Calculated properties

When KSc2CrF10 (potassium scandium chromium fluoride) [Pmma] is calculated with PBE+U, the average volume per atom is 14.1 Å^3/atom. When the Fe-Co-Ni compound Fe2Co3Ni [P3m1] (+3% biaxial (11-20) strain at constant perpendicular cell length) is calculated with PBE, the density of states N(E) averaged over approximately EF ± 0.2 eV is 1.129 states/eV per atom, the near-EF spin polarization is -70.08 %, the maximum local spin moment is 2.631 Bohr magnetons, the total energy per atom referenced to zero strain is 23.00 meV/atom and the mean biaxial stress (tension positive) is 11.16 GPa. When TaNb2VO10 [Pm] is calculated with HSE06, the calculated direct gap Eg,dir is 3.190 eV. We ran optB86b-vdW on a sheet of HfMoS4 and found that its calculated bandgap energy is 0.00 eV. We ran PBEsol on GaAlCO [P63mc] (remark: without LO-TO splitting) and found that its top zone-centre optical mode is 826 cm⁻¹. When ZrSiO4 [F-43m] is calculated with PBE, the GH is 19.70 GPa, the E_VRH is 55.52 GPa, the elastic stiffness c11 is 119.1 GPa, the elastic stiffness c12 is 93.03 GPa and the elastic stiffness c44 is 25.95 GPa. Measurements on ZrSiO4 (phase not stated) find a shear modulus of 109 GPa (isotropic average). Measurements on ZrSiO4 (zircon, I41/amd) find a Young's modulus of 172 GPa (approximate). We ran PBE on Al3TaO7 [Cmmm] and found that its calculated direct gap Eg,dir is 1.507 eV. We ran PBE on Zr2N2O [P1] (uniaxially strained by -1.5% along [001]) and found that its average volume per atom is 12.9 Å^3/atom. We ran LDA on ordered Sc0.5In0.5N [P4/mmm] and found that its harmonic average of the effective mass of holes over crystal directions is 0.509 mₑ, its GH is 126.9 GPa, its E_VRH is 316.5 GPa, its elastic stiffness c11 is 403.5 GPa and its elastic stiffness c12 is 96.88 GPa. When the Ag-Cu compound AgCu [P4/mmm] (uniaxially strained by -3% along [001]) is calculated with MS2, the density of states N(E) averaged over approximately EF ± 0.2 eV is 0.289 states/eV per atom and the avg. Fermi velocity vF is 10.28 10⁵ m/s. When Zn2CdPbO4 (zinc cadmium lead oxide) [P4mm] is calculated with r2SCAN+rVV10 (remark: doubtful: it includes the strain energy of another functional's geometry), the ΔEf is -1.13 eV atom⁻¹. We ran GW (G₀W₀@PBEsol) on Ga2AlSbAs2 [I-4m2] and found that its calculated direct gap Eg,dir is 1.021 eV. When CoSe (cobalt selenide) [P63/mmc] (at a pressure of 1.5 GPa) is calculated with PBE, the density of states N(E) averaged over approximately EF ± 0.2 eV is 0.990 states/eV per atom and the avg. Fermi velocity vF is 3.399 10⁵ m/s. We ran B3LYP on Li4AgBr5 (lithium silver bromide) [I4/mmm] (at a pressure of 1 GPa) and found that its calculated direct gap Eg,dir is 5.059 eV. We ran PBE on the Sc-Nb-Fe compound ScNbFe4 [F-43m] and found that its density of states N(E) averaged over approximately EF ± 0.2 eV is 0.848 states/eV per atom, its near-EF spin polarization is -14.93 % and its maximum local spin moment is 1.762 Bohr magnetons. We ran PBEsol+D3 on wurtzite AlN [P63mc] (uniaxial strain ∥ [0001]: +1.6%, transverse dimensions constant) (remark: without LO-TO splitting) and found that its top zone-centre optical mode is 715 cm⁻¹. As measured, AlN (F-43m) has a highest zone-centre phonon of 646 cm⁻¹ (film, infrared spectroscopic ellipsometry). We ran PBEsol+D3(BJ) on 2H-SiC [P63mc] (-1.5% equibiaxial strain in (10-10)) and found that its average volume per atom is 10.0 Å^3/atom. Measurements on unstrained SiC (P63mc) find a volume of 10.34 Å³/atom (diffraction). We ran PBE on YInAlN3 (yttrium indium aluminum nitride) [P-3m1] (ordered, space group P-3m1, 33% unlike pairs) and found that its average volume per atom is 12.1 Å^3/atom. We ran PBEsol on PdGe (palladium germanide) [P213] and found that its ρ is 9.654 g/cm^3, its mean nearest-neighbor separation is 2.628 angstrom, its unit-cell parameter a is 4.976 angstrom and its mean bond length between the Pd site and its 13 nearest neighbours is 2.853 angstrom. When a 2D slab of ordered Bi2S1.5Se1.5 is calculated with HSE06@PBE, the calculated bandgap energy is 1.86 eV. We ran HSE06 on ordered GaTe0.25Se0.5S0.25 [P3m1] (-4.5% biaxial (0001) strain at constant perpendicular cell length) and found that its calculated direct gap Eg,dir is 1.340 eV. When CuV2Se4 (copper vanadium selenide) [Fd-3m] (in the unit cell of CuCr2Se4) is calculated with LDA, the net spin moment is 0.40 μ_B/atom. We ran vdW-DF-cx on Zr2HfO6 (zirconium hafnium oxide) [I4/mmm] (at a pressure of 3 GPa) and found that its average volume per atom is 10.8 Å^3/atom. When DyEu4Cd24 [I-43m] is calculated with PBE+U, the average volume per atom is 25.1 Å^3/atom.